monoclinic Ge9SnSi2 in Cm, #8, +4.5% uniaxial strain parallel to [010]; PET-OMat-S (machine-learned potential); V/N: 24.8 Å³ per atom
MoWS3Se in Pm; rVV10; V/N: 19.2 Å³ per atom
hexagonal BaTl2 in P6_3/mmc, #194; PBEsol; V/N: 33.0 Å³ per atom
21R-ZnS in R3m; PET-OMat-S (machine-learned potential); V/N: 20.2 Å³ per atom; vs experiment: ZnS (16-layer polytype, P63mc): volume = 19.78 Å³/atom (diffraction)
rhombohedral Hf2TiSe6 in R-3, #148; PBE+D3(BJ); V/N: 23.0 Å³ per atom
tetragonal LaYAl2O6 in I-42m, #121, -3% uniaxial strain parallel to [001]; PBEsol; V/N: 10.3 Å³ per atom
trigonal MgZn2O3 in P-3m1, #164, under an applied pressure of 9 GPa; rigid-ion Morse (force field); V/N: 8.8 Å³ per atom
monoclinic AlScSi2O7 in C2, #5; SevenNet-0 (machine-learned potential); V/N: 10.7 Å³ per atom
tetragonal Zn2SSe in P4/mmm, #123, under an applied pressure of 2 GPa; PET-MAD-S 1.6 (machine-learned potential); V/N: 17.1 Å³ per atom
cubic Cu in Fm-3m, #225; PBEsol; V/N: 11.4 Å³ per atom; vs experiment: volume = 11.81 Å³/atom (diffraction)
trigonal BiSbSe2 in P3m1, #156; PBEsol+D3(BJ); V/N: 27.0 Å³ per atom
tetragonal Co2ZrSi6 in I4/mmm, #139; SevenNet-0 (machine-learned potential); V/N: 15.0 Å³ per atom
rhombohedral PbCd3Se4 in R3m, #160; SevenNet-0 (machine-learned potential); V/N: 32.1 Å³ per atom
monoclinic Bi4AsO4I in C2/m, #12, -1.5% uniaxial strain parallel to [001]; SevenNet-0 (machine-learned potential); V/N: 20.4 Å³ per atom
rhombohedral YTiO3 in R-3c, #167; SevenNet-0 (machine-learned potential); V/N: 11.8 Å³ per atom; vs experiment: YTiO3 (Pnma): volume = 11.47 Å³/atom (127 K, diffraction)
tetragonal KTlTeF6 in P4_2/mmc, #131, under an applied pressure of 3 GPa; LDA; V/N: 14.9 Å³ per atom
MnP-type PtSi; PET-OMat-S (machine-learned potential); V/N: 15.3 Å³ per atom; vs experiment: volume = 14.79 Å³/atom (diffraction)
tetragonal Ca6SnGeO2 in P4/mmm, #123, +1.2% (001) biaxial strain; LDA; V/N: 21.0 Å³ per atom
monoclinic AuAg in Pm, #6; PBEsol; V/N: 16.8 Å³ per atom
trigonal LaYO3 in P3m1, #156, under an applied pressure of 10 GPa; SevenNet-0 (machine-learned potential); V/N: 14.2 Å³ per atom
cubic Nd2V2O7 in Fd-3m, #227; PBEsol; V/N: 11.7 Å³ per atom
Nb3N2 in R-3m, +1% biaxial strain in the (0001) plane; PBE; V/N: 12.7 Å³ per atom
GeSi3O8 in P3, at 6 GPa; rigid-ion Morse (force field); V/N: 15.2 Å³ per atom
trigonal SnSi3 in P3m1, #156, under an applied pressure of 2 GPa; GFN1-xTB (tight binding); V/N: 23.5 Å³ per atom